First-principles data

Task: estimate the MACE-MPA-0+D3(BJ) (machine-learned potential) result for ordered VI₀.₂₅Br₁.₇₅ (P3m1, no. 156) (remark: not the ground state).
Answer: bulk modulus 16 GPa

Task: estimate the HSE06 hybrid DFT result for F3 Li2 Rb1 (I4/mmm, no. 139).
Answer: elastic constant C13 16.21 GPa, elastic constant C33 86.56 GPa, elastic constant C44 19.12 GPa and Poisson's ratio (Hill average) 0.331

Task: estimate the rSCAN result for Al3 Ti4 (I4/mmm, no. 139).
Answer: density of states within about 0.2 eV of the Fermi level 0.995 states/eV per atom

Q: What does PBEsol+D3(BJ) give for tetragonal BaO2 (I4/mmm) (-1.5% uniaxial strain along [110])?
A: The energy relative to the unstrained cell is 2.002 meV/atom and the uniaxial stress, positive in tension is -2.580 GPa.

Task: estimate the r2SCAN meta-GGA result for Ru3Co2Al5 (P2/m).
Answer: resistivity at 300 K 9.6 μΩ cm

Task: estimate the r2SCAN meta-GGA result for Ti2Ge (I4/mcm).
Answer: volume 16.1 Å³ per atom

Task: estimate the HSE06 hybrid DFT result for ordered AlP₀.₂₅Sb₀.₇₅ (R3m, no. 160).
Answer: theoretical smallest direct gap 0.957 eV

Task: estimate the MACE-MPA-0 (machine-learned potential) result for As1 Ba1 In1 O6 Sr1 (F4̄3m, no. 216).
Answer: lowest optical phonon at the zone centre (negative if imaginary) -75.76 cm⁻¹

Q: What does r2SCAN meta-GGA give for CaZrN2 (R-3m)?
A: The lattice constant a is 3.314 Å, the lattice constant c is 16.82 Å, the density is 4.961 g/cm³, the mean distance to the nearest neighbour is 2.318 Å, the shortest distance from Ca to its first shell of neighbours is 2.495 Å and the longest distance from Ca to its first shell of neighbours is 2.495 Å.

As measured, S1 Se1 W1 (alloy, P63/mmc) has an optical gap of 1.77 eV (1 layer, micro-photoluminescence peak).
Q: What does GFN1-xTB (tight binding) give for S1 Se1 W1 (R3m, no. 160) (P = 6 GPa)?
A: The theoretical smallest direct gap is 1.981 eV.

Q: What does BEEF-vdW give for C1 O1 Zr2 (Pmma, no. 51)?
A: The formation energy is -1.73 eV per atom.

Q: What does DFT-LDA give for Sb2Te3 (Fdd2) (remark: doubtful: the gap is so narrow that the bands may be inverted)?
A: The mean electron effective mass is 0.15 electron masses.

Task: estimate the PET-MAD-S 1.6 (machine-learned potential) result for ordered Mg₀.₇₅Cd₀.₂₅Se₀.₅Te₀.₅ (R3m, no. 160).
Answer: elastic constant C44 13.30 GPa, Poisson's ratio (Hill average) 0.333, longitudinal speed of sound in a polycrystal 3.875 km/s, transverse speed of sound in a polycrystal 1.938 km/s and elastic Debye temperature 207.3 K

Q: What does DFT (PBEsol) give for Ti2GaN (P63/mmc)?
A: The resistivity at 300 K is 20.4 μΩ cm.

Task: estimate the PET-MAD-S 1.6 (machine-learned potential) result for ordered Mo₂Si₀.₇₅Ge₀.₂₅ (P422, no. 89).
Answer: bulk modulus 208 GPa

Task: estimate the DFT-LDA result for Cr1 Fe1 Mn2 Zr2 (C2/m, no. 12) (remark: doubtful).
Answer: theoretical band gap 0.00 eV